r²SCAN predicts that Li4ScNbN4 in P2/m (same cell size and shape as Li4YNbN4) has a directional harmonic mean hole mass ⟨1/m_h*⟩⁻¹ of 0.490 m_e. GGA-PBE gives Cd4Se3Te in R-3m a ΔE_f of -0.43 eV/atom. GGA-PBE predicts that Sr3AlAs3 in Cmce (-4.5% uniaxial strain along [100]) has a directional harmonic mean hole mass ⟨1/m_h*⟩⁻¹ of 0.445 m_e, a strain energy E_s of 13.71 meV per atom and a uniaxial normal stress (compression negative) of -3.454 GPa. DFT-LDA predicts that CdGeP2 in R3m (-3% biaxial strain in the (0001) plane) (remark: doubtful) has a ⟨v_F⟩ of 4.038 10⁵ m/s. GGA-PBEsol predicts that BaSrRu2O6 in Fm-3m (-1.5% biaxial strain in the (111) plane) has a net spin moment of 0.29 μ_B/atom. As measured, GaN (P63mc) has a C44 of 105 GPa (single crystal, 300 K), a Poisson's ratio of 0.18 (single crystal, 298 K), a Knoop hardness of 10.8 GPa (wurtzite, 300 K), a longitudinal speed of sound of 7.799 km/s (single crystal, average of measured single-crystal elastic constants), a transverse speed of sound of 4.444 km/s (single crystal, average of measured single-crystal elastic constants) and a Debye temperature of 600 K (298 K). PET-OMAD-S (machine-learned potential) predicts that wurtzite gallium mononitride in P6_3mc has a C44 of 87.40 GPa, a VRH Poisson's ratio of 0.264, a Vickers hardness predicted by an empirical model of 15.45 GPa, a v_L (polycrystal) of 7.223 km/s, a transverse elastic wave velocity in the polycrystal of 4.093 km/s and a Debye temperature Θ_D from the average sound velocity of 602.4 K. DFT-LDA predicts that BaPbFeBiO6 in F-43m (no spin) (remark: doubtful) has an electronic density of states near the Fermi level (within about 0.4 eV) of 0.839 states/eV per atom. Experimentally, V2O3 (R-3c) has a density of 4.85 g/cm³. GGA-PBEsol predicts that V2O3 (vanadium trioxide) in R-3m has a cell parameter a of 6.024 Å, a lattice constant c of 8.698 Å, a mass per unit volume of 2.732 g/cm3, a ⟨d_NN⟩ of 1.763 Å, a minimum first-shell distance around V of 1.763 Å and a maximum distance from V to its first-shell neighbors of 1.763 Å. GGA-PBEsol predicts that WMoO5 in I4mm (P = 5 GPa) has an average volume per atom of 16.9 A^3/atom. GGA-PBE predicts that Ge3Sn3N8 in P-6 ((0001) biaxial strain, ε = +2.4%) has a cell parameter a of 8.716 Å, a lattice constant c of 3.252 Å, a mass per unit volume of 5.325 g/cm3, a ⟨d_NN⟩ of 1.930 Å, a minimum first-shell distance around Ge of 1.872 Å and a maximum distance from Ge to its first-shell neighbors of 1.915 Å. MACE-MPA-0 (machine-learned potential) predicts that Ba3HfTi2O9 in Cm (-2.25% biaxial strain in the (001) plane) has an average volume per atom of 13.3 A^3/atom. PBE0@PBE predicts that HfGeO4 (hafnium germanate) in P-4m2 (P = 4 GPa) has a calculated minimum direct energy gap of 3.236 eV. GGA-PBE predicts that ZrSiCSn in P3m1 has a mass per unit volume of 5.365 g/cm3, a ⟨d_NN⟩ of 2.298 Å, a cell parameter a of 3.367 Å, a lattice constant c of 15.77 Å and an average Zr-site bond length (first coordination sphere) of 2.842 Å. DFT-LDA predicts that Mn3ZnN in Pm-3m (remark: not the ground state) has a net spin moment of 0.79 μ_B/atom. r²SCAN predicts that Sn2GeC in P-4m2 (+1% biaxial strain in the (001) plane) (remark: doubtful) has an electronic density of states near the Fermi level (within about 0.2 eV) of 0.087 states/eV per atom. r²SCAN gives W3Mo5N8 in P-6m2 (P = 8 GPa) a dilatation ΔV/V of -2.002 %. GGA-PBEsol gives Al6As2PSb3 in Cm (+0.75% shear strain between [100] and [010]) an electron effective mass m* of 0.11 m_e. WC predicts that La3ScBr3 in Pm-3m (same cell size and shape as La3GaBr3) has an electronic density of states near the Fermi level (within about 0.2 eV) of 1.311 states/eV per atom. DFT-LDA predicts that CaF2-type cobalt disilicide has an electronic density of states near the Fermi level (within about 0.2 eV) of 0.333 states/eV per atom and a ⟨v_F⟩ of 7.654 10⁵ m/s. PBE+D3(BJ) gives SbBP2 in P3m1 an average volume per atom of 16.6 A^3/atom. PET-OMat-S (machine-learned potential) predicts that CsCuBr3 (cesium tribromocuprate(II)) in P6_3/mmc (remark: without LO-TO splitting) has a highest optical phonon frequency at Γ of 162 cm^-1. PET-OMAD-S (machine-learned potential) predicts that In5P3As2 in Cm (under uniaxial strain of -1.2% in the [010] direction) has an average volume per atom of 26.3 A^3/atom. GGA-PBEsol gives Mg4MnO5 in I4/mmm a ΔE_f of -2.49 eV/atom. GGA-PBE gives Ag3Li3Sn2 in Pmm2 a ΔE_f of -0.26 eV/atom.